W2Ni2OsSi (Cmcm) by r2SCAN meta-GGA -> bulk modulus B0 310 GPa
KCrP2S7 (C2, No. 5) by r²SCANh -> r²SCANh bandgap Eg 2.91 eV, difference between the direct and fundamental band gaps (r2SCANh) 0.05 eV
K4Cu5O10 (Fmmm, No. 69) by r2SCAN meta-GGA -> maximum atomic magnetic moment μ_max 0.08 μB, μ_0M_s 0.04 T, modulus of the electron spin polarization P(EF) 98 %, energy advantage of parallel spin alignment over the best alternative arrangement 8 meV per magnetic atom
Ac2MgO4 (I4/mmm) by HSE06 hybrid DFT -> calculated direct gap Eg^dir 3.87 eV, crystal density 8.06 g/cm^3
K2NaMnCl6 (P21/c) by r²SCAN+U -> crystal density 2.39 g/cm^3, formation energy with respect to competing phases 17 meV/atom
LiPbCu2F7 (Cc) by HSE06 hybrid DFT -> maximum atomic magnetic moment μ_max 0.82 μB, μ_0M_s 0.00 T, energy advantage of parallel spin alignment over the best alternative arrangement -6 meV per magnetic atom
RbMn4As3 (P4/mmm, No. 123) by DFT (PBE) -> volume 21.6 Å³/atom
HfAuSi (Pnma, No. 62) by r2SCAN meta-GGA -> net magnetization 0.00 μB/atom
NbBeB (P63/mmc, No. 194) by r2SCAN meta-GGA -> crystal density 6.20 g/cm^3, formation energy with respect to competing phases 12 meV/atom, cohesive energy Ec 6.17 eV per atom, DOS at EF 0.12 per eV per atom
RbAuSe3 (C2/c, No. 15) by r²SCAN+rVV10 -> volume 29.6 Å³/atom
Mg3Bi7 (R-3m, No. 166) by r²SCAN+rVV10 -> volume 32.7 Å³/atom
LaI3 (Cmcm) by r²SCAN+rVV10 -> ΔHf -1.77 eV per atom; vs lab value: formation enthalpy = -673.9 kJ/mol (298.15 K, calorimetric data assessed by Cordfunke and Konings)
Sc3Zr3N2S4 (R3m, No. 160) by r2SCAN meta-GGA -> rigidity modulus 97.6 GPa, modulus of elasticity 240 GPa
RbLiTiF6 (P-1), no spin by r²SCAN+U -> crystal density 2.80 g/cm^3
Cs7Fe4Te8 (Cmm2, No. 35) by DFT (PBE) -> net magnetization 0.05 μB/atom
K2MgCdBr6 (C2/m) by r2SCAN meta-GGA -> crystal density 3.95 g/cm^3, formation energy with respect to competing phases 15 meV/atom, cohesive energy Ec 2.87 eV per atom
MgFe3O2(PO4)2 (P21/m, No. 11) by r²SCAN+U -> net magnetization 0.00 μB/atom
LiVTe2 (P-3m1) by DFT (PBE) -> maximum atomic magnetic moment μ_max 2.06 μB, μ_0M_s 0.25 T, modulus of the electron spin polarization P(EF) 98 %, energy advantage of parallel spin alignment over the best alternative arrangement 20 meV per magnetic atom
Ag2ReICl5 (Imma) by r²SCAN+rVV10 -> net magnetization 0.00 μB/atom
NdMnCoSiC (C2/m, No. 12), double counting: fixed, kelvin: 600 by PBEsol+DMFT at 600 K with a fixed double counting, paramagnetic (remark: 4f levels left out; 4f moments left out) -> band gap of the paramagnetic state from DMFT 0.0 eV, DMFT persistent local moment 1.8 μB, instantaneous on-site magnetic moment m_inst (DMFT) 2.57 μB
barium zirconium borate (R-3, No. 148) by r²SCAN+rVV10 -> crystal density 4.44 g/cm^3, formation energy with respect to competing phases -9 meV/atom, cohesive energy Ec 7.01 eV per atom
TaWOs (P4mm, No. 99) by r2SCAN meta-GGA -> rigidity modulus 102 GPa, modulus of elasticity 274 GPa
SrCaCo2O5 (Pmmm, No. 47) by r2SCAN meta-GGA -> ΔHf -2.10 eV per atom
Na3Fe5O9 (P21, No. 4) by r²SCAN+U -> crystal density 3.43 g/cm^3, formation energy with respect to competing phases 50 meV/atom